Computed values

Q: What does GGA-PBEsol give for Gd2MnFe2 (space group #71) (P = 2.5 GPa) (remark: without LO-TO splitting)?
A: The ω_max(Γ) is 237 cm⁻¹.

Q: What does r²SCAN give for Y6In2GaP3 (space group #12) (+1% equibiaxial strain in (010), other strain components zero)?
A: The density of states within about 0.4 eV of the Fermi energy is 0.443 states/eV per atom, the ΔE vs. the undeformed cell is 2.408 meV per atom and the average in-plane stress (σ_xx + σ_yy)/2 (tensile > 0) is 1.479 GPa.

Task: estimate the BLYP result for Ti4BC3 (space group #8) (remark: doubtful: it includes the strain energy of another functional's geometry).
Answer: alloy formation enthalpy from the Cmcm parent compounds TiB and TiC 374.4 meV per atom

Task: estimate the DFT-LDA result for CsCaBN2 (space group #119).
Answer: calculated E_g 0.45 eV

Q: What does r²SCAN give for AgTlSnCl5F (space group #1) (remark: doubtful)?
A: The electron effective mass is 1.91 mₑ.

Task: estimate the vdW-DF-cx result for As2SSe2 (space group #166) ((0001) biaxial strain, ε = +1.5%).
Answer: ΔE vs. the undeformed cell 3.707 meV per atom and average in-plane stress (σ_xx + σ_yy)/2 (tensile > 0) 1.765 GPa

Task: estimate the r2SCANh result for Li2CdSnTe4 (space group #121).
Answer: mean atomic volume 32.8 Å3/atom

Q: What does r²SCAN give for YSc2InN4 (space group #99) ((001) biaxial strain, ε = +1.5%)?
A: The mean atomic volume is 12.9 Å3/atom.

Q: What does MACE-MPA-0+D3(BJ) (machine-learned potential) give for K2Na2TiTe4 (space group #21) ((100) biaxial strain, ε = -1%)?
A: The mean atomic volume is 36.4 Å3/atom.

Q: What does r²SCAN give for ε-Ag3Sn (space group #59)?
A: The mean atomic volume is 18.8 Å3/atom.
When it is measured, the volume is 18.49 Å³/atom (diffraction).

Q: What does r²SCAN give for Ti4AuZnC2 (space group #187) (remark: doubtful: the average over energy may be far from the value at the Fermi level itself, and can even change the other way)?
A: The density of states within about 0.2 eV of the Fermi energy is 0.623 states/eV per atom.

Task: estimate the HISS result for InGa3Sb2As2 (space group R3m).
Answer: mean atomic volume 26.7 Å3/atom

Task: estimate the GGA-PBEsol result for CdSnO3 (cadmium metastannate) (space group #63).
Answer: mean atomic volume 12.0 Å3/atom

Task: estimate the LAK result for AuCu (space group #59).
Answer: density of states within about 0.2 eV of the Fermi energy 0.268 states/eV per atom and average Fermi velocity 10.12 10⁵ m/s

Task: estimate the r²SCAN result for ordered Ge2.5Si0.5N4 (space group #216) ((111) biaxial strain, ε = +0.75%) (remark: without LO-TO splitting).
Answer: ω_max(Γ) 866 cm⁻¹

Task: estimate the GGA-PBEsol result for Y2HfTi3Ir4 (space group C222) (+1.6% uniaxial strain along [100], other dimensions held).
Answer: density of states within about 0.2 eV of the Fermi energy 0.982 states/eV per atom, ΔE vs. the undeformed cell 3.251 meV per atom and σ_uniaxial (tensile > 0) 3.289 GPa

Q: What does HSE give for BeHg4Se5 (space group I-4)?
A: The lowest zone-centre optic mode frequency (negative when imaginary) is 27.99 cm⁻¹.

Q: What does HSE give for ScMnPt2 (space group #139) (remark: without LO-TO splitting)?
A: The ω_max(Γ) is 279 cm⁻¹.

Q: What does PBEsol+D3 give for Zn4CdS2Te3 (space group Cm)?
A: The mean atomic volume is 25.2 Å3/atom.

Task: estimate the HSE result for Nb5Mo3 (space group #123) ((100) biaxial strain, ε = +2%).
Answer: density of states within about 0.2 eV of the Fermi energy 0.747 states/eV per atom, ΔE vs. the undeformed cell 17.41 meV per atom and average in-plane stress (σ_xx + σ_yy)/2 (tensile > 0) 7.865 GPa

Q: What does CHGNet 0.3.0 (machine-learned potential) give for Ti4Ni4In2BiSb (space group I-4) (remark: without LO-TO splitting)?
A: The ω_max(Γ) is 215 cm⁻¹.

Q: What does GGA-PBEsol give for SrTiO3 (strontium titanate) (space group #148) ((10-10) biaxial strain, ε = +1.5%)?
A: The ΔE vs. the undeformed cell is 3.645 meV per atom and the average in-plane stress (σ_xx + σ_yy)/2 (tensile > 0) is 2.952 GPa.

Task: estimate the PET-OMAD-S (machine-learned potential) result for InGa3Al3Sb7 (space group #160).
Answer: stiffness matrix element C44 22.68 GPa, Poisson's ratio ν_H in the Hill approximation 0.269, calculated Vickers hardness (empirical relation) 3.897 GPa, longitudinal sound velocity v_l (polycrystalline) 4.027 km s⁻¹, v_t (polycrystal) 2.264 km s⁻¹ and elastic-constant Debye temperature T_D 242.4 K

Task: estimate the HSE result for alpha-quartz germanium dioxide.
Answer: lowest zone-centre optic mode frequency (negative when imaginary) 117.5 cm⁻¹

Q: What does r²SCAN give for SrGe2BrCl5 (space group Cm) (remark: doubtful: it includes the strain energy of another functional's geometry)?
A: The alloy formation enthalpy from the C2/m parent compounds SrGe2Br6 and SrGe2Cl6 is -14.87 meV per atom.

Task: estimate the Stillinger-Weber (force field) result for CdHg4Zn3Se8 (space group #160).
Answer: compression modulus 58 GPa

Task: estimate the HSE06+D3 result for Cd2Ga2S5 (space group #164).
Answer: volumetric mass density 4.512 g/cm^3, nearest-neighbor distance averaged over all atoms 2.380 Å, cell parameter a 3.778 Å, unit-cell edge length c 15.62 Å and average nearest-neighbor distance at the 6-coordinate Cd site 2.662 Å

Q: What does PBE0-1/3 give for NaLiNb2O6 (space group #146)?
A: The calculated E_g is 7.15 eV.

Task: estimate the r²SCAN result for CaB2HfO6 (space group #167) (-3.6% equibiaxial strain in (0001), other strain components zero).
Answer: nearest-neighbor distance averaged over all atoms 1.524 Å, smallest first-neighbour distance of boron 1.361 Å and largest B–ligand distance in the first coordination shell 1.361 Å

Task: estimate the TASK result for Au4Al3 (space group #139) (+3.6% [110]/[001] shear strain).
Answer: density of states within about 0.2 eV of the Fermi energy 0.128 states/eV per atom

Task: estimate the MACE-MPA-0 (machine-learned potential) result for SrCu2Sn (space group #166).
Answer: Hill shear modulus 25.99 GPa, Young's modulus (Voigt–Reuss–Hill average) 66.20 GPa, stiffness matrix element C11 119.5 GPa, stiffness matrix element C12 56.87 GPa, stiffness matrix element C13 12.74 GPa and stiffness matrix element C33 68.67 GPa

Task: estimate the r²SCAN result for CsKH2I4 (space group #97) (remark: doubtful).
Answer: hole effective mass (harmonic mean over directions) 0.922 mₑ